{"compound": "Pd4MnNi4", "space_group": "I4/mmm, No. 139", "method": "hybrid DFT (HSE06)", "density of states within about 0.2 eV of the Fermi level [states/eV per atom]": 0.294, "spin polarisation near the Fermi level [%]": -30.71, "largest spin moment on one atom [μB]": 4.178}
{"compound": "rock-salt tin(II) sulfide", "method": "hybrid DFT (HSE06)", "remark": "doubtful: it includes the strain energy of another functional's geometry", "formation energy [eV per atom]": -0.33, "observed": "SnS (Pnma): formation enthalpy -100 kJ/mol, or -0.518 eV/atom (298 K)"}
{"compound": "V3Mo4", "space_group": "I4/mmm", "method": "vdW-DF", "density of states within about 0.2 eV of the Fermi level [states/eV per atom]": 0.628}
{"compound": "MgPb2SnS4", "space_group": "C2/m, No. 12", "method": "hybrid DFT (HSE06)", "computed smallest direct gap [eV]": 1.123}
{"compound": "Ba2Rh2Zn", "space_group": "Immm", "method": "PET-MAD-S 1.6 (machine-learned potential)", "remark": "without LO-TO splitting", "highest zone-center phonon [cm⁻¹]": 203}
{"compound": "MgZrRuRh", "space_group": "P-42m", "method": "DFT-PBEsol", "bulk modulus [GPa]": 163}
{"compound": "CuSn3O4", "space_group": "P4mm, No. 99", "method": "r2SCAN+rVV10", "formation energy [eV per atom]": -1.22}
{"compound": "ScBiO3", "space_group": "Cc, No. 9", "method": "DFT-PBEsol", "shortest distance from Sc to its first shell of neighbours [Å]": 2.070, "longest distance from Sc to its first shell of neighbours [Å]": 2.146}
{"compound": "TiZr6Bi", "space_group": "R-3", "method": "hybrid DFT (HSE06)", "density of states within about 0.4 eV of the Fermi level [states/eV per atom]": 1.085}
{"compound": "Co3Ni2", "space_group": "P4/mmm, No. 123", "system": "under biaxial strain of +2.25% in the (110) plane", "method": "PBEsol+DMFT", "largest lasting moment of a d shell in the paramagnet [μB]": 1.117, "largest instantaneous moment of a d shell [μB]": 1.699, "mass enhancement of the quasiparticles": 2.547}
{"compound": "Mg2CdZnS4", "space_group": "Cm", "system": "Cm order", "method": "hybrid DFT (HSE06)", "formation energy [eV per atom]": -1.19}
{"compound": "CaSnCl4", "space_group": "C2/m, No. 12", "system": "+3.6% biaxial strain in (100), no Poisson relaxation", "method": "hybrid DFT (HSE06)", "computed smallest direct gap [eV]": 3.986}
{"compound": "Al4SeS3", "space_group": "Cm, No. 8", "method": "PET-MAD-S 1.6+D3(BJ) (machine-learned potential)", "remark": "without LO-TO splitting", "highest zone-center phonon [cm⁻¹]": 464}
{"compound": "KNbS3", "space_group": "Amm2, No. 38", "system": "-1.2% [001] uniaxial strain", "method": "DFT-PBEsol", "lattice constant a [Å]": 4.656, "lattice constant b [Å]": 6.909, "lattice constant c [Å]": 7.088, "density [g/cm³]": 3.324, "mean distance to the nearest neighbour [Å]": 2.474, "longest distance from Nb to its first shell of neighbours [Å]": 2.428}
{"compound": "FeRu4In5", "space_group": "P4/mmm, No. 123", "system": "at p = 2.5 GPa", "method": "MACE-MPA-0 (machine-learned potential)", "volume [Å³ per atom]": 16.6}
{"compound": "CH8N4O4S", "space_group": "P-1", "system": "at 2 GPa", "method": "DD-r2SCANH", "computed band gap [eV]": 9.33}
{"compound": "Ti4Se7Te", "space_group": "P3m1", "method": "DFT (LDA)", "density of states within about 0.4 eV of the Fermi level [states/eV per atom]": 0.427}
{"compound": "Co3CuAl2", "space_group": "P3m1, No. 156", "method": "DFT (r2SCAN)", "remark": "doubtful", "volume [Å³ per atom]": 12.1}
{"compound": "Al2In4SbPAs4", "space_group": "Cm, No. 8", "method": "r2SCAN+rVV10", "computed smallest direct gap [eV]": 0.724}
{"compound": "Ti3W3Al2C4", "space_group": "P3m1, No. 156", "method": "WC", "remark": "doubtful: it includes the strain energy of another functional's geometry", "formation energy [eV per atom]": -0.55}
{"compound": "LaHI2", "space_group": "R3m", "method": "r2SCAN+D3(BJ)", "formation energy [eV per atom]": -1.71}
{"compound": "ZrAu3S4", "space_group": "P-43m, No. 215", "method": "PET-OMat-S (machine-learned potential)", "volume [Å³ per atom]": 27.1}
{"compound": "B2 PdAl", "space_group": "Pm-3m, No. 221", "system": "+1.6% biaxial strain in (001), no Poisson relaxation", "method": "EAM (force field)", "energy relative to the unstrained cell [meV/atom]": 3.949, "mean in-plane stress, positive in tension [GPa]": 2.470}
{"compound": "Ag2CuPO4", "space_group": "P1, No. 1", "method": "BLYP", "computed band gap [eV]": 0.51}
{"compound": "Ni2AgCu5", "space_group": "C2/m", "system": "+2% biaxial strain in the (010) plane", "method": "EAM (force field)", "volume [Å³ per atom]": 12.7}
{"compound": "Co3PtNi2", "space_group": "P3m1, No. 156", "method": "hybrid DFT (HSE06)", "density of states within about 0.2 eV of the Fermi level [states/eV per atom]": 0.294, "spin polarisation near the Fermi level [%]": -21.42, "largest spin moment on one atom [μB]": 2.129}
{"compound": "CAuClSe", "space_group": "Cmcm", "system": "-0.5% biaxial strain in the (010) plane", "method": "TASK", "electron effective mass [electron masses]": 1.00}
{"compound": "LiScSeTe", "space_group": "R3m, No. 160", "method": "DFT-PBEsol", "formation energy [eV per atom]": -1.09}
{"compound": "Li2CrI4", "space_group": "C2/m", "method": "DFT (r2SCAN)", "formation energy [eV per atom]": -1.18}
{"compound": "Sn2ZrPbO6", "space_group": "P4mm, No. 99", "system": "at p = 5 GPa", "method": "DFT-PBEsol", "electron effective mass [electron masses]": 0.33}
{"compound": "K2Zn2STeSe", "space_group": "Cm, No. 8", "system": "using the K2Cd2STeSe cell parameters", "method": "DFT (r2SCAN)", "computed band gap [eV]": 1.96}
{"compound": "Ba3Y4O9", "space_group": "R3, No. 146", "method": "hybrid DFT (HSE06)", "computed smallest direct gap [eV]": 4.944, "observed": "band gap 5.59 eV (powder, diffuse reflectance)"}